First-principles data

At the GFN1-xTB (tight binding) level, In3P2As (Immm) shows an atomic volume of 19.7 Å3/atom.
According to TPSSh, AgNCO (P2_1/m) (at 3 GPa) has a theoretical bandgap of 4.00 eV.
According to GW (G₀W₀@r2SCAN), W2PbSnZn2O12 (P-3) has a theoretical bandgap of 2.46 eV.
At the HSE06 level, Ta3NbW2C3 (P3m1) (P3m1 order with 25% unlike pairs) shows a density of states N(E) averaged over approximately EF ± 0.4 eV of 0.283 states/eV per atom.
At the HSE06 level, SnCdGe2P3As (P1) (remark: doubtful: it includes the strain energy of another functional's geometry) shows an enthalpy of formation of 0.02 eV per atom.
According to PBEsol, Ru5Ta2 (R-3m) has a density of states N(E) averaged over approximately EF ± 0.2 eV of 1.184 states/eV per atom.
At the PBEsol level, CrTaSi3C5 (P3m1) shows a theoretical bandgap of 0.00 eV.
According to SevenNet-0 (machine-learned potential), BaSrGe4 (P2/m) has an atomic volume of 27.6 Å3/atom.
According to optB88-vdW, CuY (Cmcm) has a density of states N(E) averaged over approximately EF ± 0.2 eV of 0.851 states/eV per atom and a mean carrier speed at the Fermi energy of 3.165 10⁵ m/s.
At the PBEsol level, AuAlB4 (P6/mmm) (lattice fixed to that of MgAuB4) shows a density of states N(E) averaged over approximately EF ± 0.2 eV of 0.149 states/eV per atom.
At the MEAM (force field) level, MnCr5 (Cmmm) shows a lowest q = 0 optical phonon frequency ν_opt (minus sign if imaginary) of 103.9 cm^-1.
At the r²SCAN level, YI3 (P63/m) shows an atomic volume of 47.0 Å3/atom. In experiments on YI3 (R-3), the volume is 42.23 Å³/atom (293 K, diffraction).
At the vdW-DF-cx level, In2Sc3YN6 (Amm2) (-3.6% (001) biaxial strain, out-of-plane dimension fixed) shows an effective mass of electrons of 0.34 mₑ.
At the PBEsol level, RuSn4 (P3121) shows a density of states N(E) averaged over approximately EF ± 0.4 eV of 0.466 states/eV per atom, a Hill-averaged shear modulus GH of 37.72 GPa, an E_VRH of 98.72 GPa, a second-order elastic constant C11 of 122.7 GPa, a second-order elastic constant C12 of 60.19 GPa and a second-order elastic constant C13 of 63.10 GPa.
According to DD-r2SCANH, Cs2ScAgF6 (Fm-3m) has a theoretical bandgap of 8.11 eV.
According to HSE06, Sn13C (I-4m2) has a theoretical bandgap of 0.00 eV.
According to r²SCAN, AlGa4P3As2 (Imm2) has a hole effective mass mh* harmonically averaged over directions of 0.308 mₑ, a Hill-averaged shear modulus GH of 52.63 GPa, an E_VRH of 130.1 GPa, a Voigt-Reuss-Hill Poisson ratio ν_VRH of 0.236 and a calculated Vickers hardness (empirical relation) of 7.946 GPa.
According to HSE12, AgLiC2 (P-6m2) (+3% (0001) biaxial strain, out-of-plane dimension fixed) has an effective mass of electrons of 0.37 mₑ.
According to HSE06, BaPt2B2 (I4/mmm) has a theoretical bandgap of 0.00 eV.
At the HSE06 level, OsRu3Te4Se4 (C2/m) (uniaxial strain ε = -0.75% along [100]) shows a theoretical bandgap of 0.65 eV.
At the PET-MAD-S 1.6 (machine-learned potential) level, tetragonal HfSrO3 (I4/mcm) (uniaxial strain ε = -1.5% along [110]) shows a strain energy of 2.740 meV/atom and a uniaxial normal stress (compression negative) of -4.301 GPa.
According to PBEsol, Ni3As2O8 (P-1) has a highest spin moment of any atom of 1.533 μ_B.
At the PBEsol level, GaIr3La2Si4 (P-4m2) shows an atomic volume of 17.7 Å3/atom.
According to PET-MAD-S 1.6 (machine-learned potential), Ta2NbMo5 (I4/mmm) has an enthalpy of formation of -0.14 eV per atom.
According to r²SCAN, InPt2 (P6_3/mmc) (at 15 GPa) has a unit-cell parameter a of 4.456 Å, a lattice constant c of 5.518 Å, a crystallographic density Dx of 17.67 g cm⁻³, an avg. NN distance rNN of 2.635 Å, a minimum first-shell distance around In of 2.573 Å and a maximum first-shell bond length around indium of 2.919 Å.
According to PBEsol, SnZnPbS3 (P3m1) has a density of states N(E) averaged over approximately EF ± 0.2 eV of 0.058 states/eV per atom.
At the vdW-DF3-opt2 level, Au2Mg2Ca (I4/mmm) shows an atomic volume of 22.1 Å3/atom.
According to r²SCAN, TaWO4 (Pmn21) has a theoretical bandgap of 0.00 eV.
According to HSE06+D3, C6H4F4Br2P2 (P-1) (at 4.5 GPa) has a maximum first-shell bond length around carbon of 1.341 Å and a volume strain εV of -23.02 %.
At the PBEsol level, BaFe2Sb4O14 (C2/c) shows a crystallographic density Dx of 5.267 g cm⁻³, an avg. NN distance rNN of 1.915 Å, a unit-cell parameter a of 11.36 Å, a lattice parameter b of 10.61 Å, a lattice constant c of 10.07 Å and a β (conventional cell) of 93.76 degrees.
At the PBEsol level, Cr3Si-type PtMo3 (+1% biaxial strain parallel to (001)) shows an atomic volume of 15.4 Å3/atom. Experimentally, unstrained PtMo3 (Pm-3n) has a volume of 15.50 Å³/atom (diffraction).
At the r²SCAN level, HfSi2O6 (C222) (at 20 GPa) shows an atomic volume of 10.3 Å3/atom.